Ge7C in P3m1, neutral Ge vacancy (site 2 of 7), 32-atom cell, Ge-rich by MACE-MPA-0 (machine-learned potential) → formation enthalpy 1.17 eV
AlCu₂Ag in Cmmm, No. 65, Co(Cu), 1 of 16 replaced by DFT-PBE → density of electronic states g(E) within roughly 0.4 eV on either side of the Fermi level 0.342 states/eV per atom, spin polarization near E_F -11.25 %, total spin magnetic moment of the cell 0.785 μ_B, largest single-site spin moment (m_max) 0.816 μ_B
(112̄0) AlGa₂NP₂ surface in P3m1, No. 156, 5.5 Å thick film by MACE-MPA-0 (machine-learned potential) → specific surface energy 0.65 J/m2
WSSe in P3̄m1, No. 164, two-dimensional structure, 2-layer-thick film by DFT-HSE06 → IP 4.88 eV
delafossite YCuO2 in R-3m, (11-20) surface, 3.5 Å film by DFT-PBEsol → specific surface energy 0.86 J/m2
TiNbSi4 in Amm2, (010) surface, 3.5 Å film by RPBE (remark: doubtful: it includes the strain energy of another functional's geometry) → specific surface energy 1.83 J/m2
Eu3Sb5O12 in I-43m by DFT-r2SCAN → largest single-site spin moment (m_max) 5.962 μ_B
Li₃PS₂Se₂ in C2, No. 5, V(Se)⁰, vs. pure elements, 32 atoms/cell by DFT-PBEsol → formation enthalpy 1.22 eV
SnTiS₄ in C2/m, No. 12, two-dimensional structure, 1 layer thick by DFT (LDA) → density of electronic states g(E) within roughly 0.2 eV on either side of the Fermi level 0.156 states/eV per atom
Ti₂C in I4₁/amd, No. 141, O(C), 1 of 8 replaced by RPBE → density of electronic states g(E) within roughly 0.4 eV on either side of the Fermi level 0.573 states/eV per atom
ZnMgO₂ in Cm, No. 8, at a (101̄0) biaxial strain of -2% by HSE06@PBE → theoretical widest DOS gap near the Fermi level E_F 3.477 eV, theoretical energy gap between occupied and unoccupied states 3.477 eV; vs observed: Mg0.5Zn0.5O (alloy): band gap = 4.5 eV (film, metastable solid solution)
Zr₃O in P6₃22, No. 182 by DFT-PBEsol → a-axis lattice constant 5.587 angstrom, length of lattice vector c 5.157 angstrom; vs observed: Zr3O (P6322): a = 5.617, c = 5.185 Å (powder, doped, neutron diffraction)